hexagonal tantalum niobium nitride Ta2NbN3 (P-6, No. 174); MACE-MPA-0 (machine-learned potential); bulk modulus: 362 GPa
monoclinic magnesium bismuth arsenide Mg6BiAs3 (Cm, No. 8); DFT (PBEsol); bulk modulus: 49 GPa
PtCu2 (Fd-3m); PET-OMAD-S (machine-learned potential); bulk modulus: 202 GPa
AlB2-type NbB2 (P6/mmm), at 2 GPa; DFT (PBEsol); bulk modulus: 311 GPa
purple plague (AuAl2) (Fm-3m, No. 225); PET-OMAD-S (machine-learned potential); bulk modulus: 102 GPa
tetragonal indium gallium antimonide InGa2Sb3 (I-4m2, No. 119); PET-OMAD-S (machine-learned potential); bulk modulus: 45 GPa
tetragonal sodium zinc arsenide NaZnAs (P4/nmm, No. 129); DFT (PBEsol); bulk modulus: 43 GPa
cubic K4IF3 (Pm-3m, No. 221); PBE+D3(BJ); bulk modulus: 22 GPa
tetragonal Ir-Cu-Al compound IrCuAl2 (P4/mmm, No. 123); DFT (PBEsol); bulk modulus: 187 GPa
trigonal VZr2CN2 (P3m1, No. 156); PET-OMAD-S (machine-learned potential); bulk modulus: 249 GPa
orthorhombic cadmium selenide CdSe (Cmc21, No. 36); PET-OMAD-S (machine-learned potential); bulk modulus: 51 GPa [expt.: CdSe (wurtzite, P63mc): bulk modulus 53 GPa]
cubic La-Pb compound LaPb3 (Pm-3m, No. 221); DFT (PBEsol); bulk modulus: 55 GPa
tetragonal strontium magnesium oxide SrMgO2 (P4/mmm, No. 123); rigid-ion Morse (force field); bulk modulus: 96 GPa
orthorhombic ordered Si0.5Ge0.5 (Pmma, No. 51), -1% biaxial strain parallel to (001); DFT (PBEsol); bulk modulus: 86 GPa
tetragonal ordered Cd0.5Zn0.5Se (P-4m2, No. 115); DFT (PBEsol); bulk modulus: 58 GPa
fcc Pt; vdW-DF2; bulk modulus: 169 GPa [expt.: bulk modulus 278.3 GPa (fcc)]
TaPt2Al (P4/mmm); DFT (PBEsol); bulk modulus: 233 GPa
rutile SnO2 (P42/mnm), at 6 GPa; DFT (PBEsol); bulk modulus: 221 GPa [expt.: SnO2 (cassiterite (rutile structure), P42/mnm) at ambient pressure: bulk modulus 212.3 GPa (298 K, adiabatic)]
L12 ScAl3 (Pm-3m); DFT (PBEsol); bulk modulus: 92 GPa [expt.: bulk modulus 99 GPa (L1_2, 298 K)]
β′-MgAg, at p = 5 GPa; DFT (PBEsol); bulk modulus: 95 GPa [expt.: MgAg (beta', Pm-3m) at ambient pressure: bulk modulus 68.6 GPa (single crystal, 77 K, from single-crystal elastic constants)]
cubic BaF2; DFT (PBEsol); bulk modulus: 63 GPa [expt.: bulk modulus 58.4 GPa (298 K, adiabatic, from single-crystal elastic constants, ultrasonic)]
TiWC (P3m1); DFT (PBEsol); bulk modulus: 257 GPa
Heusler HfCu2Al (Fm-3m, No. 225); DFT (PBEsol); bulk modulus: 147 GPa
trigonal indium gallium aluminum phosphide InGaAlP3 (P3m1, No. 156); DFT (PBEsol); bulk modulus: 78 GPa
tetragonal vanadium ruthenium nitride VRuN (P4/nmm, No. 129); DFT (PBEsol); bulk modulus: 324 GPa
HfTiB2 (P4/mmm); DFT (PBEsol); bulk modulus: 178 GPa
cubic Pd-Pb compound Pd3Pb (Pm-3m, No. 221); DFT (PBEsol); bulk modulus: 160 GPa
cubic Lu-Zn-Sn compound LuZnSn (F-43m, No. 216); PET-OMAD-S (machine-learned potential); bulk modulus: 64 GPa
rhombohedral ordered HgSe0.5Te0.5 (R3m, No. 160); PET-OMAD-S (machine-learned potential); bulk modulus: 44 GPa
RuNiAl2 (Fm-3m); PET-OMAD-S (machine-learned potential); bulk modulus: 183 GPa
trigonal CdZnSSe (P3m1, No. 156), in the HgZnSSe lattice; DFT-LDA; bulk modulus: 62 GPa
trigonal titanium tantalum aluminum carbide TiTa3Al2C2 (P3m1, No. 156); DFT (PBEsol); bulk modulus: 191 GPa